Simulation summary

Formula, Symmetry, System, Theory, Remark, Volume [A^3/atom], expt.
Ge4HfPt4Zr2, #71, at 2 GPa, HSE06 hybrid DFT, -, 16.9, -
cubic perovskite Cl3CsPb, -, +2% [110] uniaxial strain, DFT (PBEsol), -, 35.7, unstrained Cl3CsPb (Pm-3m): volume 35.22 Å³/atom (diffraction)
Au4Ni3, Cm, -, DFT (PBEsol), -, 14.3, -
Pb3SnSeTe2S, Pmm2, -1.6% biaxial strain in the (001) plane, r2SCAN meta-GGA, doubtful: the cell may not be fully relaxed, 30.3, -
1T-Se2Ti, -, at 0.5 GPa, HSE06+D3(BJ), -, 20.0, Se2Ti (P-3m1) at ambient pressure: volume 21.60 Å³/atom (diffraction)
AgBi2Pd9, #123, at 2 GPa, DFT (PBEsol), -, 16.0, -
In3Ru, #136, -, r2SCAN meta-GGA, -, 22.6, -
Pd2Sn7Y3, #166, -, r2SCAN meta-GGA, -, 24.7, -
zinc blende SeZn, #216, initialized in the R3m phase, r2SCAN meta-GGA, -, 22.7, volume 22.55 Å³/atom (diffraction)
Ag2Ga2Y, #139, -, DFT (PBEsol), -, 19.1, -
SrAlBr6, Fm-3m, -, DFT-LDA, -, 38.6, -
AuBaGa, #62, -, DFT (PBEsol), -, 25.0, -
Nb5Ir7, Pmm2, +3.6% biaxial strain in the (001) plane, r2SCAN meta-GGA, -, 16.1, -
Cu4Ge2S3Se3, #25, ordered Pmm2 structure with 50% unlike-atom pairs, r2SCAN meta-GGA, -, 20.1, -
MoN4W, #187, +1% isotropic strain within the (11-20) plane, DFT (PBEsol), -, 9.5, -
C11H6ClO3P, P-1, at 1.5 GPa, r²SCAN+D3(BJ), -, 10.1, "C11H6ClO3P (P-1) at ambient pressure: volume 11.48 Å³/atom (143 K, diffraction)"